Simulation summary

Task: estimate the HSE06+D3(BJ) result for C14H22CuN4 (P-1, no. 2) (at a pressure of 1 GPa) (remark: doubtful: the cell isn't fully relaxed).
Answer: cell volume per atom 7.7 Å3/atom
Measurements on C14H22CuN4 (P-1) at ambient pressure find a volume of 8.91 Å³/atom (173 K, diffraction).

Task: estimate the PET-OMat-S (machine-learned potential) result for VCu3 (Pm-3m, no. 221).
Answer: cell volume per atom 13.0 Å3/atom

Task: estimate the PBEsol+DMFT result for LiMnC2O6 (R-3, no. 148).
Answer: largest long-lived d-shell local moment in the paramagnetic state 3.900 Bohr magnetons and largest unscreened (instantaneous) d-shell local moment 3.969 Bohr magnetons

Task: estimate the r2SCAN meta-GGA result for L12 Pt3Al (under biaxial strain of +1.6% in the (110) plane, other dimensions fixed).
Answer: electronic density of states near the Fermi level (within about 0.2 eV) 0.685 states/eV per atom, ⟨vF⟩ 3.906 10⁵ m/s, E_strained − E_unstrained 12.92 meV per atom and ⟨σ∥⟩ (tension positive) 8.283 GPa

Task: estimate the r2SCAN meta-GGA result for TlPdF3 (Pm-3m).
Answer: cell volume per atom 15.6 Å3/atom

Task: estimate the DFT (PBEsol) result for SrO2 (Pnma, no. 62).
Answer: calculated band gap Eg 2.51 eV

Task: estimate the HSE06 hybrid DFT result for Ga2P2SnO8 (P-3, no. 147) (fixed In2P2SnO8 cell).
Answer: calculated band gap Eg 4.96 eV

Task: estimate the r2SCAN meta-GGA result for Sr4CaZn (P4/mmm) (-1.2% biaxial strain in the (001) plane).
Answer: lattice strain Δd/d0 of the (001) planes 1.008 %

Q: What does SCAN give for TaPt2Se4STe (Cm)?
A: The calculated band gap Eg is 0.00 eV.

Q: What does SCAN give for Ru ((0001)-plane biaxial strain: -0.8%)?
A: The electronic density of states near the Fermi level (within about 0.2 eV) is 0.721 states/eV per atom, the ⟨vF⟩ is 7.412 10⁵ m/s, the E_strained − E_unstrained is 4.005 meV per atom and the ⟨σ∥⟩ (tension positive) is -6.000 GPa.

Q: What does PBEsol+DMFT give for PrFe2C2 (I4/mmm, no. 139)?
A: The largest long-lived d-shell local moment in the paramagnetic state is 0.171 Bohr magnetons, the largest unscreened (instantaneous) d-shell local moment is 1.696 Bohr magnetons and the quasiparticle mass renormalisation is 1.232.

Task: estimate the PBEsol+DMFT result for CoPd4Ni2Ag (P4mm).
Answer: largest long-lived d-shell local moment in the paramagnetic state 1.866 Bohr magnetons and largest unscreened (instantaneous) d-shell local moment 1.992 Bohr magnetons

Task: estimate the DFT (PBEsol) result for NaZnBi (P4/nmm).
Answer: ΔHf -0.19 eV atom⁻¹

Q: What does r2SCAN meta-GGA give for InAl3P3N (Pmm2)?
A: The ΔHf is -0.64 eV atom⁻¹.

Task: estimate the SevenNet-0+D3(BJ) (machine-learned potential) result for C5H13O3P (P21/c, no. 14) (at a pressure of 2 GPa).
Answer: cell volume per atom 7.7 Å3/atom
As measured, C5H13O3P (P21/c) at ambient pressure has a volume of 8.98 Å³/atom (100 K, diffraction).

Task: estimate the PBEsol+DMFT result for Ti5TaSiC3 (P3m1, no. 156).
Answer: largest long-lived d-shell local moment in the paramagnetic state 0.415 Bohr magnetons, largest unscreened (instantaneous) d-shell local moment 1.689 Bohr magnetons and quasiparticle mass renormalisation 1.212

Q: What does DFT-LDA give for Zr2WTiTe8 (C2/m, no. 12) (under biaxial strain of -4.5% in the (100) plane, other dimensions fixed)?
A: The electronic density of states near the Fermi level (within about 0.4 eV) is 0.563 states/eV per atom.

Q: What does OFR2 give for Zr2TiGe2 (P4/mbm) (on the lattice of Zr2TiSi2)?
A: The electronic density of states near the Fermi level (within about 0.2 eV) is 0.965 states/eV per atom.

Q: What does r2SCAN+rVV10 give for CaV2In4 (I4/mmm, no. 139) (remark: not the ground state)?
A: The cell volume per atom is 21.3 Å3/atom.

Task: estimate the LAK result for Ga2AlN2Sb (Imm2, no. 44).
Answer: calculated band gap Eg 0.00 eV

Task: estimate the r2SCAN meta-GGA result for SrCu2NiF8 (P2/m, no. 10) (remark: not the ground state).
Answer: highest spin moment of any atom 1.800 Bohr magnetons

Q: What does r2SCAN meta-GGA give for Ti2P2O9 (P21/c) (-1.6% uniaxial strain along [010])?
A: The E_strained − E_unstrained is 0.849 meV per atom and the σ_uniaxial (tensile > 0) is -1.082 GPa.

Task: estimate the MACE-MPA-0 (machine-learned potential) result for CaLa2PbO6 (R-3) (remark: without LO-TO splitting).
Answer: highest-frequency Γ mode without LO–TO splitting 561 cm^-1

Q: What does PBEsol+DMFT give for CaFeSi2 (Cmcm, no. 63)?
A: The largest long-lived d-shell local moment in the paramagnetic state is 0.770 Bohr magnetons, the largest unscreened (instantaneous) d-shell local moment is 1.819 Bohr magnetons and the quasiparticle mass renormalisation is 1.749.